{"formula": "WMo3S4Se4", "sg": "P3m1", "case": "neutral S vacancy (site 2 of 4), 36-atom cell, from the pure elements", "xc": "PBE+D3(BJ)", "defect formation energy [eV]": 3.41}
{"formula": "FeCoNi", "case": "(001) film, about 12 Å thick (on the ordered crystal's own axes), with Ru for the outermost Fe", "xc": "GGA-PBE", "density of states within about 0.2 eV of the Fermi energy [states/eV per atom]": 1.235, "near-EF spin polarization [%]": -47.03, "max. atomic spin moment ms [Bohr magnetons]": 2.763}
{"formula": "YGaN2", "sg": "P-4m2", "case": "Pb-for-Y substitution (Pb_Y), site fraction 1/8", "xc": "GGA-PBEsol", "substitution energy E_sub [eV]": 4.48}
{"formula": "GeS2 (germanium(IV) sulfide)", "sg": "P42/nmc", "case": "sheet, 1-layer", "xc": "PBE+D3(BJ)", "E_vac − E_CBM [eV]": 4.17}
{"formula": "SbAs (antimony arsenide)", "sg": "R3m", "case": "(11-20) face, 8.1 Å thick film", "xc": "GGA-PBE", "remark": "doubtful", "WF [eV]": 4.43}
{"formula": "In2Al5PAs6", "sg": "Cm", "xc": "PET-OMAD-S (machine-learned potential)", "heat of formation [eV per atom]": -0.37}
{"formula": "Be3Ni", "sg": "I4/mmm", "case": "neutral Ni vacancy (V_Ni), 36-atom host supercell, Be-rich regime", "xc": "PET-OMat-S (machine-learned potential)", "defect formation energy [eV]": 1.39}
{"formula": "Fe2S3 (iron sesquisulfide)", "sg": "R-3c", "case": "(0001) face, 4.6 Å thick film", "xc": "r2SCAN+rVV10", "remark": "doubtful: it includes the strain energy of another functional's geometry", "E_surf [J m⁻²]": 1.17}
{"formula": "CoCrSi2(100) surface", "sg": "P21", "case": "9.1 Å thick film", "xc": "GGA-PBE", "average nearest-neighbor distance [Å]": 2.285, "vertical distance between the film's topmost and bottommost nuclei [Å]": 8.211, "minimum nearest-neighbour distance [Å]": 2.213}
{"formula": "TaNbN(100) surface", "sg": "P4/nmm", "case": "6.2 Å thick film", "xc": "GGA-PBEsol", "E_surf [J m⁻²]": 2.69}
{"formula": "ordered Ga0.5Al0.5P0.5As0.5", "sg": "R3m", "case": "neutral As vacancy (V_As), supercell size: 28 atoms", "xc": "r²SCAN", "calculated widest gap in the density of states around EF [eV]": 1.032, "calculated HOMO-LUMO energy gap ΔEHL [eV]": 0.442}
{"formula": "TiIrSi2(010) surface", "sg": "Pmc21", "case": "14.0 Å thick film", "xc": "MACE-MPA-0 (machine-learned potential)", "E_surf [J m⁻²]": 1.57}
{"formula": "SrPd2Ge2(100) surface", "sg": "I4/mmm", "case": "4.4 Å thick film", "xc": "r²SCAN", "average nearest-neighbor distance [Å]": 2.581, "vertical distance between the film's topmost and bottommost nuclei [Å]": 2.473, "minimum nearest-neighbour distance [Å]": 2.473}
{"formula": "SnBiSbTe4", "sg": "R3m", "case": "sheet, 1-layer", "xc": "rVV10", "remark": "doubtful", "valence band maximum below the vacuum level [eV]": 5.23}
{"formula": "zinc-blende GaP", "sg": "F-43m", "case": "(110) surface, 9.6 Å film", "xc": "r²SCAN", "E_vac − E_CBM [eV]": 4.37, "lab value": "electron affinity 3.74 eV ((110) face, photoemission ionisation energy less the band gap)"}
{"formula": "Ga4N3P", "sg": "P3m1", "case": "Zn substituting for Ga (site 2 of 4), 1 in 16", "xc": "DFT-LDA", "density of states within about 0.4 eV of the Fermi energy [states/eV per atom]": 0.053}
{"formula": "geikielite (MgTiO3)", "sg": "R-3", "case": "N substituting for O, 16.7% N", "xc": "LDA+U", "net spin magnetic moment per cell [Bohr magnetons]": 1, "max. atomic spin moment ms [Bohr magnetons]": 0.557}
{"formula": "ordered Sn0.5Ge0.5(100) surface", "sg": "Fmmm", "case": "11.0 Å thick film", "xc": "MS2", "WF [eV]": 4.25}
{"formula": "BiSbSeTe2", "sg": "R3m", "case": "sheet, 1 layer", "xc": "optB88-vdW", "remark": "doubtful", "E_vac − E_CBM [eV]": 3.50}
{"formula": "ordered Ge0.75Si0.25(11-20) surface", "sg": "P3m1", "case": "6.0 Å thick hydrogen-passivated film", "xc": "GGA-PBE", "valence band maximum below the vacuum level [eV]": 5.05}
{"formula": "ferroelectric orthorhombic hafnium dioxide(100) surface", "case": "5.2 Å thick film", "xc": "r2SCAN+rVV10", "remark": "doubtful: it includes the strain energy of another functional's geometry", "E_surf [J m⁻²]": 1.69}
{"formula": "stishovite (silicon dioxide)", "sg": "P42/mnm", "case": "(110) face, 8.9 Å thick film", "xc": "GGA-PBE", "E_vac − E_CBM [eV]": 4.11, "lab value": "SiO2 (phase not stated): electron affinity 0.9 eV"}
{"formula": "Au3CuSn4", "sg": "P-3m1", "xc": "MACE-MPA-0 (machine-learned potential)", "lowest optical-branch frequency at the BZ center (negative for an imaginary mode) [cm-1]": 36.05}
{"formula": "ordered LiTa0.5Nb0.5O3", "sg": "R-3", "xc": "SevenNet-0 (machine-learned potential)", "mean atomic volume [Å^3/atom]": 11.0}